Computed values

[BLYP] Nb2ReZn (No. 123): calculated band gap = 0.0 eV
[DFT (PBEsol)] HfTa3P2 (No. 107): energy of formation = -0.7 eV/atom
[RPA@r²SCAN] AlS (No. 42): energy of formation = -1.2 eV/atom
[DFT (PBEsol)] CuIrSiS4 (Imma): bulk modulus = 122 GPa
[HSE06 hybrid DFT] CaMg6Y (No. 123): calculated band gap = 0.0 eV
[r²SCAN+rVV10] Tl2ICl (No. 38) (remark: without LO-TO splitting): top optical phonon = 105 cm-1
[GW (G0W0@r²SCAN)] K4NiP2S8 (No. 2): calculated band gap = 2.9 eV
[HSE12s] Mg2Rh3In (No. 65): calculated band gap = 0.0 eV
[DD-r²SCANH] CsRbCl2 (No. 123): calculated smallest direct gap = 8.358 eV
[DFT (PBEsol)] Rb3I2Cl (No. 63): mean electron mass = 0.35 m_e
[TPSS] Pb2GeSi2 (R-3m), on the lattice of Sn2GeSi2 (remark: doubtful: a control may not isolate what it is meant to, or may not be quite as described): density of states within about 0.2 eV of the Fermi level = 0.265 states/eV per atom
[HSE06 hybrid DFT] Mg4Sb2O (No. 139): density = 4.417 g/cm³, mean distance to the nearest neighbour = 2.386 Å, lattice constant a = 4.321 Å, lattice constant c = 14.37 Å, mean distance from the Sb site to its 9 nearest neighbours = 3.011 Å
[r²SCAN+D3(BJ)] Pd3TeS2Se3 (No. 156) (remark: without LO-TO splitting): top optical phonon = 294 cm-1
[r2SCAN meta-GGA] HfNb2N (P4/nmm) (remark: without LO-TO splitting): top optical phonon = 539 cm-1
[DFT (PBEsol)] ZnNiP (No. 216): elastic constant C44 = 46.74 GPa, Drude plasma energy (mean over directions) = 5.986 eV, resistivity times mean free path, ρλ (mean over directions) = 8.370 10⁻¹⁶ Ω m², Poisson's ratio (Hill average) = 0.371, longitudinal speed of sound in a polycrystal = 5.454 km/s, transverse speed of sound in a polycrystal = 2.469 km/s
[DFT-LDA] SnZrCl6 (No. 148), +0.8% axial strain in the [0001] direction (remark: without LO-TO splitting): top optical phonon = 331 cm-1
[SG4] Zn2Pb2BiAsSb2 (P1): volume = 31 Å³/atom
[DFT (PBEsol)] In2GaP2Sb (No. 119), at p = 2 GPa: volume = 25 Å³/atom
[DFT (PBEsol)] BaPdSiGe2 (No. 107): bulk modulus = 84 GPa
[optB88-vdW] RbNaZnO2 (No. 15): hole mass (harmonic mean over directions) = 1.422 m_e
[PET-MAD-S 1.6 (machine-learned potential)] NaCdIrH6 (F-43m): lowest optical phonon at the zone centre (negative if imaginary) = 76.10 cm⁻¹
[OFR2] MgZn4S4Te (P1): hole mass (harmonic mean over directions) = 0.448 m_e
[PET-MAD-S 1.6+D3(BJ) (machine-learned potential)] Sn3SeS5 (No. 156): volume = 23 Å³/atom
[PBEsol+D3] CaOCl (No. 12): bulk modulus = 36 GPa
[vdW-DF3-opt2] Cu2HgGeSe2Te2 (No. 42), (010) biaxial strain, ε = +1.6%: density of states within about 0.2 eV of the Fermi level = 0.131 states/eV per atom
[AM05] V2Al (No. 63), +3% (010) biaxial strain, out-of-plane dimension fixed: density of states within about 0.2 eV of the Fermi level = 0.992 states/eV per atom
[r²SCAN+D3(BJ)] In2Ga2Se3Te (No. 8), (100) biaxial strain, ε = +2%: volume = 29 Å³/atom
[DFT (PBEsol)] BaMgPH (No. 186): bulk modulus = 46 GPa
[rVV10] TaS2 (No. 166): volume = 20 Å³/atom; vs experimental value: TaS2 (Fmm2): volume = 35.06 Å³/atom (diffraction)
[HSE06 hybrid DFT] HfZrMn4 (F-43m): density of states within about 0.2 eV of the Fermi level = 0.668 states/eV per atom, spin polarisation near the Fermi level = -39.66 %, largest spin moment on one atom = 3.816 μB
[PET-OMat-S (machine-learned potential)] CoInSi (P21/m), +3% biaxial strain in the (010) plane: lowest optical phonon at the zone centre (negative if imaginary) = 93.05 cm⁻¹
[HSE06 hybrid DFT] Sc4HfTaCo6 (No. 139): net moment = 0.3 μB/atom